First-principles data

When Cs2HfSBr4 [P4/mmm] is calculated with r2SCAN+rVV10, the formation energy is -1.89 eV/atom. We ran r²SCAN on LaDyGe [I4/mmm, #139] and found that its formation energy is -0.78 eV/atom. We ran r²SCAN on TiCoGa [P-62m, #189] and found that its formation energy is -0.47 eV/atom. We ran r²SCAN on TiNiCu2 [I4/mmm, #139] and found that its formation energy is -0.18 eV/atom. When LaNiRhGa2 [P4/nmm, #129] is calculated with r²SCAN, the formation energy is -0.74 eV/atom. We ran r2SCAN+rVV10 on AsSeF [Pmn21, #31] and found that its formation energy is -1.06 eV/atom. When Cs3C14 [R-3, #148] is calculated with r2SCAN+rVV10, the formation energy is -0.04 eV/atom. When AgMg26Se26At [Cm, #8] is calculated with HSEsol, the formation energy is -1.34 eV/atom. We ran r²SCAN on FeCo47Si23B [P1, #1] and found that its formation energy is -0.30 eV/atom. We ran r²SCAN on K4Sc14S21 [C2/m, #12] and found that its formation energy is -2.12 eV/atom. We ran optB86b-vdW on ordered Cs0.5Li0.5Al2SbTe2 [I-4m2, #119] and found that its formation energy is -0.55 eV/atom. We ran r²SCAN on Rh2TlAs2 [I4/mmm, #139] and found that its formation energy is -0.42 eV/atom. When LaYO2F2 [R3m, #160] is calculated with HSE, the formation energy is -4.00 eV/atom. We ran r2SCAN0 on magnesium orthosilicate (Mg2SiO4) [Fd-3m, #227] and found that its formation energy is -3.08 eV/atom. In experiments on it, the formation enthalpy is -2130 kJ/mol (298.15 K). We ran HSE on Mg2ZnO3 [Cmcm, #63] and found that its formation energy is -2.34 eV/atom. When Cs2InGaF6 [P1] is calculated with r²SCAN, the formation energy is -2.77 eV/atom. We ran r²SCAN on CsSc8Te10 [Pmm2] and found that its formation energy is -1.41 eV/atom. When L12 ZrRh3 is calculated with r²SCAN, the formation energy is -0.74 eV/atom. We ran r²SCAN on alpha-NaFeO2-type KBiSe2 and found that its formation energy is -0.92 eV/atom. When Ag2HfO3 [P31m, #157] is calculated with r²SCAN, the formation energy is -1.92 eV/atom. We ran r²SCAN on BaLaGaHfO6 [R3] and found that its formation energy is -3.24 eV/atom. When Na2Zn11S12 [P-4m2, #115] is calculated with r2SCAN+rVV10, the formation energy is -1.00 eV/atom. When InRhS3 [R3m, #160] is calculated with optB88-vdW, the formation energy is -0.50 eV/atom. When Pb2ZrO6 [Pbcn, #60] is calculated with r²SCAN, the formation energy is -1.87 eV/atom. We ran r²SCAN on MgZr2N [R-3m, #166] and found that its formation energy is -0.97 eV/atom. When Pr4O5Te [P-3m1, #164] is calculated with r²SCAN, the formation energy is -3.31 eV/atom. We ran r²SCAN on Ti2NbN4 [P-3m1, #164] and found that its formation energy is -1.28 eV/atom. We ran r²SCAN on ordered Cd0.5Zn0.5GeAs2 [I-4, #82] and found that its formation energy is -0.18 eV/atom. We ran r²SCAN on TbMoSi [Pmmn, #59] and found that its formation energy is -0.58 eV/atom. When Ni4RuBe4Te [P4/nmm, #129] is calculated with r²SCAN, the formation energy is -0.33 eV/atom. When La2TiWO7Cl2 [P42/m, #84] is calculated with r²SCAN, the formation energy is -3.03 eV/atom. When GaAlO3 [P2/c, #13] is calculated with PBE0, the formation energy is -2.54 eV/atom.